DFT results

SrCu2Ga [#166] by PBE+D3(BJ) -> calculated band gap 0.0 eV
wurtzite-derived magnesium germanium nitride by HSE06@PBE -> calculated band gap 4.3 eV [lab value: MgGeN2 (Pna21): band gap 4.28 eV (film, optical transmittance)]
eskolaite (chromic oxide), (0001)-plane biaxial strain: -3% by DFT-PBE -> calculated band gap 1.3 eV [lab value: unstrained Cr2O3 (R-3c): band gap 3.4 eV]
Ba2BiTaO6 [#87] by DFT-PBE -> calculated band gap 2.7 eV [lab value: Ba2BiTaO6 (R-3): band gap 3.2 eV (film, 40 nm, optical absorption)]
trigonal tellurium, (10-10)-plane biaxial strain: -1.5% by HSE06+D3(BJ) (remark: doubtful: the step to a band edge, which was taken from another method's bands, may not hold here) -> calculated band gap 0.7 eV [lab value: unstrained Te (P3121): band gap 0.34 eV (300 K)]
Ge2SSe, two-dimensional structure, biaxially strained in plane by +2% by DFT-PBEsol -> calculated band gap 1.2 eV
LaAl2BiO6 [#155], at the lattice parameters of LaSc2BiO6 by DFT-PBE -> calculated band gap 2.1 eV
NbW2ReS8 [#25], uniaxial [001] strain of +1.6%, laterally clamped by HSE06@PBE -> calculated band gap 1.1 eV